{"formula": "AgAl3", "sg": "C2/m", "xc": "DFT (LDA)", "density of states N(E) averaged over approximately E_F ± 0.2 eV [states/eV per atom]": 0.349}
{"formula": "AlBN2", "sg": "P3m1", "xc": "DFT-r2SCAN", "hole effective mass (harmonic mean over directions) [m₀]": 0.965}
{"formula": "LiFeAs", "sg": "P4/nmm", "xc": "SevenNet-l3i5 (machine-learned potential)", "formation energy from the elements [eV atom⁻¹]": -0.48}
{"formula": "Ru", "sg": "Fm-3m", "xc": "DFT-PBE", "density of states N(E) averaged over approximately E_F ± 0.2 eV [states/eV per atom]": 1.105, "⟨v_F⟩ [10⁵ m/s]": 6.673, "polycrystalline shear modulus in the Voigt-Reuss-Hill approximation [GPa]": 190.1, "E_VRH [GPa]": 472.9, "elastic stiffness coefficient c11 [GPa]": 476.2, "elastic stiffness coefficient c12 [GPa]": 223.8, "observed": "Ru (P63/mmc): shear modulus = 176 GPa; Ru (hcp, P63/mmc): Young's modulus = 432 GPa"}
{"formula": "Pd5Pb3", "sg": "Pbam", "xc": "WC", "calculated electronic band gap [eV]": 0.00}
{"formula": "Ga3AlAs4", "sg": "Pm", "case": "(001)-plane biaxial strain: -1%", "xc": "DFT-PBEsol", "hole effective mass (harmonic mean over directions) [m₀]": 0.131, "ΔE vs. the undeformed cell [meV atom⁻¹]": 2.458, "mean biaxial stress (tension positive) [GPa]": -1.702}
{"formula": "cubic SrSnO3", "xc": "DFT-PBE", "calculated electronic band gap [eV]": 0.49, "observed": "SrSnO3 (perovskite, Pnma): optical gap = 4.06 eV"}
{"formula": "BaYAs", "sg": "I4/mmm", "case": "(110)-plane biaxial strain: +1%", "xc": "PET-OMAD-S (machine-learned potential)", "V/N [Å³ per atom]": 27.8}
{"formula": "YCl", "case": "sheet", "xc": "PBE+SOC", "calculated electronic band gap [eV]": 0.00}
{"formula": "trigonal Te", "case": "(0001)-plane biaxial strain: +0.75%", "xc": "PBEsol+D3", "calculated electronic band gap [eV]": 0.00, "observed": "unstrained Te (P3221): band gap = 0.33 eV"}
{"formula": "InCoO2", "sg": "P41212", "xc": "DFT-r2SCAN", "net spin moment [μB/atom]": 0.00}
{"formula": "Sn2S3Se", "sg": "P3m1", "case": "pressure: 1 GPa", "xc": "optB88-vdW", "V/N [Å³ per atom]": 23.8}
{"formula": "CoCu", "sg": "P3m1", "case": "fixed CoAl cell", "xc": "DFT-PBE", "density of states N(E) averaged over approximately E_F ± 0.2 eV [states/eV per atom]": 0.643, "⟨v_F⟩ [10⁵ m/s]": 4.124, "degree of spin polarisation around E_F [%]": -49.04, "maximum site-projected spin moment [Bohr magnetons]": 1.817}
{"formula": "NiPS3", "case": "sheet", "xc": "DFT (LDA)", "remark": "doubtful", "a-axis lattice constant [angstrom]": 5.666, "mean nearest-neighbour (NN) spacing [angstrom]": 2.094, "distance between the outermost atomic planes [angstrom]": 2.866, "d_min(Ni–first shell) [angstrom]": 2.326, "maximum distance from Ni to its first-shell neighbors [angstrom]": 2.326}
{"formula": "SnHf5N8", "sg": "R-3m", "case": "(0001) biaxial strain, ε_∥ = -3%, ε_⊥ = 0", "xc": "DFT-PBE", "hole effective mass (harmonic mean over directions) [m₀]": 0.620, "ΔE vs. the undeformed cell [meV atom⁻¹]": 40.54, "mean biaxial stress (tension positive) [GPa]": -16.99}
{"formula": "Sc5Al2P7", "sg": "C2/m", "xc": "DFT-PBEsol", "density of states N(E) averaged over approximately E_F ± 0.4 eV [states/eV per atom]": 0.170}
{"formula": "zincblende GaAs", "case": "(001) biaxial strain, ε_∥ = -3%, ε_⊥ = 0", "xc": "DFT-PBE", "mean nearest-neighbour (NN) spacing [angstrom]": 2.448, "d_min(Ga–first shell) [angstrom]": 2.448, "maximum distance from Ga to its first-shell neighbors [angstrom]": 2.448}
{"formula": "MnBi2Te4", "sg": "R-3m", "case": "under uniaxial strain of -3% in the [11-20] direction", "xc": "PBE+D3(BJ)", "V/N [Å³ per atom]": 30.1, "observed": "unstrained MnBi2Te4 (R-3m): volume = 31.69 Å³/atom (diffraction)"}
{"formula": "KFeSiO4", "sg": "Pna21", "xc": "PBE+U", "formation energy from the elements [eV atom⁻¹]": -2.51}
{"formula": "InNi3", "sg": "Pmmm", "xc": "DFT-PBEsol", "net spin moment [μB/atom]": 0.11}
{"formula": "Sr2MgWO6", "sg": "I4/m", "case": "+1.6% uniaxial strain along [001]", "xc": "PET-OMat-S (machine-learned potential)", "V/N [Å³ per atom]": 13.0}
{"formula": "polar orthorhombic HfO2", "sg": "Pca21", "xc": "LAK", "remark": "doubtful: it includes the strain energy of another functional's geometry", "formation energy from the elements [eV atom⁻¹]": -3.90, "observed": "HfO2 (phase not stated): formation enthalpy = -1094 kJ/mol"}
{"formula": "alpha-Si3N4", "sg": "P31c", "case": "(10-10)-plane biaxial strain: -0.5%", "xc": "DFT-PBEsol", "static relative permittivity": 8.2, "observed": "unstrained Si3N4 (α, P31c): static permittivity = 7.68 (CVD, at 35 GHz, density 3.15 g/cm3)"}
{"formula": "CdO", "sg": "Fm-3m", "xc": "DFT-PBE", "remark": "doubtful", "density of states N(E) averaged over approximately E_F ± 0.2 eV [states/eV per atom]": 0.045, "polycrystalline shear modulus in the Voigt-Reuss-Hill approximation [GPa]": 45.00, "E_VRH [GPa]": 120.7, "elastic stiffness coefficient c11 [GPa]": 183.8, "elastic stiffness coefficient c12 [GPa]": 98.17, "Poisson's ratio ν_H in the Hill approximation": 0.341}